Computed values

Nb5Pb (space group Cmmm); DFT-r2SCAN; density ρ: 9.851 g/cm^3; average nearest-neighbor distance: 2.845 Å; a-axis length: 4.678 Å; unit-cell parameter b: 13.83 Å; c lattice constant: 3.500 Å; average distance from the Pb site to its 14 nearest neighbors: 3.122 Å
ScTe (space group P-6m2); DFT-r2SCAN; density ρ: 5.622 g/cm^3; average nearest-neighbor distance: 2.964 Å; a-axis length: 3.924 Å; c lattice constant: 3.822 Å; average distance from the Te site to its 6 nearest neighbors: 2.964 Å [lab value: ScTe (hexagonal, P63/mmc): density = 5.65 g/cm³ (298 K)]
gamma-Ge3N4 (space group Fd-3m), -1% uniaxial strain along [001]; DFT-HSE06; density ρ: 6.648 g/cm^3; average nearest-neighbor distance: 1.909 Å; shortest Ge–neighbor distance in the first coordination shell: 1.885 Å; maximum distance from Ge to its first-shell neighbors: 1.987 Å; mean ε_trans: 0.305 % [lab value: unstrained Ge3N4 (γ, spinel, Fd-3m): density = 6.57 g/cm³]
Li2CdBr4 (space group P-42m); DFT-r2SCAN; density ρ: 3.636 g/cm^3; average nearest-neighbor distance: 2.546 Å; a-axis length: 5.904 Å; c lattice constant: 5.843 Å; average distance from the Cd site to its 4 nearest neighbors: 2.622 Å
AgBTeSe (space group I212121); DFT-HSE06; density ρ: 6.285 g/cm^3; average nearest-neighbor distance: 2.294 Å; a-axis length: 5.758 Å; unit-cell parameter b: 6.194 Å; c lattice constant: 9.638 Å; mean bond length at the Se site for 2-fold coordination: 2.075 Å
CuPd5As (space group P4/mmm); DFT-r2SCAN; density ρ: 10.47 g/cm^3; average nearest-neighbor distance: 2.558 Å; a-axis length: 3.954 Å; c lattice constant: 6.804 Å; average distance from the Cu site to its 12 nearest neighbors: 2.759 Å
TiCuAl4 (space group Amm2); DFT-r2SCAN; density ρ: 4.095 g/cm^3; average nearest-neighbor distance: 2.698 Å; a-axis length: 3.850 Å; unit-cell parameter b: 3.912 Å; c lattice constant: 11.81 Å; average distance from the Cu site to its 12 nearest neighbors: 2.739 Å
NaMgSb (space group P4/nmm); DFT-r2SCAN; density ρ: 3.415 g/cm^3; average nearest-neighbor distance: 2.987 Å; a-axis length: 4.644 Å; c lattice constant: 7.622 Å; average distance from the Na site to its 9 nearest neighbors: 3.469 Å [lab value: a = 4.653 Å]
BaSr2O3 (space group P-3m1); DFT-r2SCAN; density ρ: 5.400 g/cm^3; average nearest-neighbor distance: 2.625 Å; a-axis length: 3.731 Å; c lattice constant: 9.195 Å; average distance from the O site to its 6 nearest neighbors: 2.645 Å
HgIn4As4Se (space group R3m); DFT-r2SCAN; density ρ: 6.006 g/cm^3; average nearest-neighbor distance: 2.623 Å; a-axis length: 4.327 Å; c lattice constant: 53.14 Å; average distance from the Se site to its 4 nearest neighbors: 2.705 Å
In3Ga2P4Sb (space group Cm); DFT-HSE06; density ρ: 4.821 g/cm^3; average nearest-neighbor distance: 2.453 Å; a-axis length: 13.72 Å; unit-cell parameter b: 4.140 Å; c lattice constant: 10.15 Å; interaxial angle β in the conventional cell: 119.4 °
TaNbWMo (space group I4/mmm); DFT-r2SCAN; density ρ: 13.75 g/cm^3; average nearest-neighbor distance: 2.785 Å; a-axis length: 4.555 Å; c lattice constant: 12.89 Å; mean bond length at the Ta site for 8-fold coordination: 2.790 Å; mean bond length at the Nb site for 8-fold coordination: 2.790 Å [lab value: TaNbWMo (bcc, Im-3m): density = 13.7 g/cm³]